Computed values

compound  space group  method  remark  result  expt.
orthorhombic MnCoYF7  Pna2_1, no. 33  r2SCAN+U  -  maximum local moment m$_{max}$ 4.25 μB; spontaneous magnetization 0.00 T; energy of the lowest non-ferromagnetic order relative to the ferromagnetic state -11 meV per magnetic atom  -
BiNi$_{2}$O$_{6}$Ti  R3, no. 146  r2SCAN+U+rVV10  the magnetic order is undecided  maximum local moment m$_{max}$ 1.70 μB; spontaneous magnetization 0.00 T; energy of the lowest non-ferromagnetic order relative to the ferromagnetic state -5 meV per magnetic atom  -
VOF  P21/c  r2SCAN+U  -  maximum local moment m$_{max}$ 1.51 μB; spontaneous magnetization 0.70 T; energy of the lowest non-ferromagnetic order relative to the ferromagnetic state 1 meV per magnetic atom  -
Au$_{2}$Mn$_{2}$Te  C2/m, no. 12  r2SCAN+rVV10  -  maximum local moment m$_{max}$ 4.28 μB; spontaneous magnetization 0.00 T; magnitude of the spin polarization at the Fermi level 0.00 %; energy of the lowest non-ferromagnetic order relative to the ferromagnetic state -43 meV per magnetic atom  -
Al$_{3}$Ir$_{3}$Mn$_{2}$  P4/mmm, no. 123  DFT-r2SCAN  -  maximum local moment m$_{max}$ 3.76 μB; spontaneous magnetization 0.00 T; magnitude of the spin polarization at the Fermi level 0.00 %; energy of the lowest non-ferromagnetic order relative to the ferromagnetic state -172 meV per magnetic atom  -
Cu2ZnMn(AsO4)2  C2/m  r2SCAN+U  -  maximum local moment m$_{max}$ 4.23 μB; spontaneous magnetization 0.00 T; energy of the lowest non-ferromagnetic order relative to the ferromagnetic state -2 meV per magnetic atom  -
B$_{2}$Co$_{2}$O$_{3}$Se$_{3}$  P1, no. 1  r2SCAN+rVV10  the magnetic order is undecided  maximum local moment m$_{max}$ 1.89 μB; spontaneous magnetization 0.01 T; magnitude of the spin polarization at the Fermi level 11 %  -
Cr$_{2}$Mo$_{2}$Te$_{5}$  C2/m, no. 12  r2SCAN+rVV10  the magnetic order is undecided  maximum local moment m$_{max}$ 3.72 μB; spontaneous magnetization 0.00 T; magnitude of the spin polarization at the Fermi level 0.00 %; energy of the lowest non-ferromagnetic order relative to the ferromagnetic state -24 meV per magnetic atom  -
Co$_{6}$Ge$_{2}$Mn$_{3}$P  Cmcm, no. 63  DFT-r2SCAN  -  maximum local moment m$_{max}$ 3.31 μB; spontaneous magnetization 1.36 T; magnitude of the spin polarization at the Fermi level 80 %; energy of the lowest non-ferromagnetic order relative to the ferromagnetic state 81 meV per magnetic atom  -
Cu$_{2}$O$_{4}$Ta  P-1, no. 2  DFT-r2SCAN  -  maximum local moment m$_{max}$ 0.61 μB; spontaneous magnetization 0.00 T; energy of the lowest non-ferromagnetic order relative to the ferromagnetic state -18 meV per magnetic atom  -
B$_{3}$Co$_{10}$Fe  Fm-3m, no. 225  DFT-r2SCAN  -  maximum local moment m$_{max}$ 3.12 μB; spontaneous magnetization 1.47 T; magnitude of the spin polarization at the Fermi level 68 %; energy of the lowest non-ferromagnetic order relative to the ferromagnetic state 96 meV per magnetic atom  -
FeO  P42/mmc  r2SCAN+U  -  maximum local moment m$_{max}$ 3.40 μB; spontaneous magnetization 0.00 T; energy of the lowest non-ferromagnetic order relative to the ferromagnetic state -74.9 meV per magnetic atom  FeO (Fm-3m): ordered moment 4.03 μB (for Fe, for the composition Fe₀.₉₉O, at 8 K, by neutron diffraction, on a powder)